{"compound": "hexagonal HfZr2", "space_group": "P6/mmm", "method": "r2SCAN, from the optical spectrum", "plasma energy of the free electrons [eV]": 3.81}
{"compound": "monoclinic Ti5NbC3", "space_group": "C2/m", "method": "r2SCAN, from the optical spectrum", "plasma energy of the free electrons [eV]": 3.17}
{"compound": "trigonal LiLa3Al2", "space_group": "P-3m1", "method": "r2SCAN, from the optical spectrum", "plasma energy of the free electrons [eV]": 1.97}
{"compound": "B20 MnSi", "space_group": "P213", "measured": "plasma energy 2.32 eV (from 10 to 300 K, by infrared reflectance and ellipsometry, on a single crystal)", "method": "r2SCAN, from the optical spectrum", "plasma energy of the free electrons [eV]": 2.86}
{"compound": "cubic SrPt6P2", "space_group": "Pa-3", "system": "wavelength: 394, thickness: 10", "method": "r2SCAN, from the optical spectrum", "plasma energy of the free electrons [eV]": 1.94}
{"compound": "Ti5Mo3", "space_group": "C2/m", "system": "wavelength: 555, thickness: 200", "method": "r2SCAN, from the optical spectrum", "plasma energy of the free electrons [eV]": 3.26}
{"compound": "monoclinic Ta2S", "space_group": "C2/m", "method": "r2SCAN, from the optical spectrum", "plasma energy of the free electrons [eV]": 2.77}
{"compound": "monoclinic Zr4Ga2S", "space_group": "C2/m", "method": "r2SCAN, from the optical spectrum", "plasma energy of the free electrons [eV]": 3.43}
{"compound": "orthorhombic NbCoB2", "space_group": "Pnma", "method": "r2SCAN, from the optical spectrum", "plasma energy of the free electrons [eV]": 2.85}
{"compound": "orthorhombic ZrNbSb", "space_group": "Pnma", "method": "r2SCAN, from the optical spectrum", "plasma energy of the free electrons [eV]": 2.95}
{"compound": "monoclinic Pd6Ag3Sb", "space_group": "P21/m", "method": "r2SCAN, from the optical spectrum", "plasma energy of the free electrons [eV]": 3.87}
{"compound": "rhombohedral Sc4Ir3", "space_group": "R-3m", "method": "r2SCAN+D4, from the optical spectrum", "plasma energy of the free electrons [eV]": 3.70}
{"compound": "Cu5Zn8", "space_group": "I-43m", "method": "r2SCAN, from the optical spectrum", "plasma energy of the free electrons [eV]": 6.11}
{"compound": "V5GaC2", "space_group": "Immm", "method": "r2SCAN, from the optical spectrum", "plasma energy of the free electrons [eV]": 3.24}
{"compound": "cubic NiCu7", "space_group": "Fm-3m", "method": "r2SCAN, from the optical spectrum", "plasma energy of the free electrons [eV]": 6.30}
{"compound": "tetragonal PrCu2Si2", "space_group": "I4/mmm", "method": "r2SCAN+rVV10, from the optical spectrum", "plasma energy of the free electrons [eV]": 5.30}
{"compound": "SrRhP", "space_group": "P213", "system": "wavelength: 633, thickness: 10", "method": "r2SCAN, from the optical spectrum", "plasma energy of the free electrons [eV]": 2.42}
{"compound": "orthorhombic CdSnSe", "space_group": "Cmme", "method": "r2SCAN+rVV10, from the optical spectrum", "plasma energy of the free electrons [eV]": 4.21}
{"compound": "hexagonal Sc2GeN", "space_group": "P63/mmc", "method": "r2SCAN, from the optical spectrum", "plasma energy of the free electrons [eV]": 4.05}
{"compound": "trigonal La3TeS2", "space_group": "P-3m1", "method": "r2SCAN+rVV10, from the optical spectrum", "plasma energy of the free electrons [eV]": 3.73}
{"compound": "tetragonal PrY3Zn2", "space_group": "P4/mmm", "method": "r2SCAN, from the optical spectrum", "plasma energy of the free electrons [eV]": 2.80}
{"compound": "orthorhombic Ba2SnBi2", "space_group": "Immm", "method": "r2SCAN+rVV10, from the optical spectrum", "plasma energy of the free electrons [eV]": 3.17}
{"compound": "hexagonal Sc3GaN2", "space_group": "P63/mmc", "method": "r2SCAN, from the optical spectrum", "plasma energy of the free electrons [eV]": 4.01}
{"compound": "Ta5W3", "space_group": "P4/mmm", "method": "r2SCAN, from the optical spectrum", "plasma energy of the free electrons [eV]": 6.90}
{"compound": "cubic Sc2RhIn", "space_group": "Fm-3m", "method": "r2SCAN+rVV10, from the optical spectrum", "plasma energy of the free electrons [eV]": 4.91}
{"compound": "trigonal MgPd2Sn2", "space_group": "P-3m1", "method": "r2SCAN, from the optical spectrum", "plasma energy of the free electrons [eV]": 4.83}
{"compound": "FeB-type HfSi", "system": "wavelength: 633, thickness: 10", "method": "r2SCAN, from the optical spectrum", "plasma energy of the free electrons [eV]": 2.99}
{"compound": "rhombohedral Co4Ni3", "space_group": "R3", "method": "r2SCAN+rVV10, from the optical spectrum", "plasma energy of the free electrons [eV]": 6.49}
{"compound": "monoclinic Y2CoSi2", "space_group": "C2/m", "method": "r2SCAN, from the optical spectrum", "plasma energy of the free electrons [eV]": 2.31}
{"compound": "orthorhombic HfCoGe", "space_group": "Pnma", "method": "r2SCAN, from the optical spectrum", "plasma energy of the free electrons [eV]": 1.82}
{"compound": "orthorhombic LaRhIn2", "space_group": "Cmcm", "method": "r2SCAN+rVV10, from the optical spectrum", "plasma energy of the free electrons [eV]": 3.77}
{"compound": "MgZr4N5", "space_group": "C2/m", "method": "r2SCAN, from the optical spectrum", "plasma energy of the free electrons [eV]": 5.56}